Crystal	Symmetry	Functional	Result	experiment
AlScCO	No. 166	DFT (r2SCAN)	position of the strongest Raman peak 759 cm-1; percentage share of the strongest Raman line in the spectrum's area 76; scattering efficiency per unit path length and solid angle of the strongest Raman peak 4300 ×10⁻⁹ per cm per sr; Raman scattering efficiency integrated over the whole spectrum 5700 ×10⁻⁹ per cm per sr; average ion-clamped dielectric constant 7.82	-
C49 hafnium disilicide	No. 63	DFT (r2SCAN)	intraband plasma frequency Ω_p 4.0 eV; RMS Fermi speed 0.67 ×10⁶ m/s; logarithmic moment ω_ln of the Eliashberg function 24 meV; λ-weighted rms phonon frequency √⟨ω²⟩ 30 meV; λ⟨(ħω)²⟩ 230 meV²; energy below which phonons contribute 50% of the EPC constant λ 26 meV	plasma energy 1.5 eV (Drude parameters from optical data collated by Nava et al.)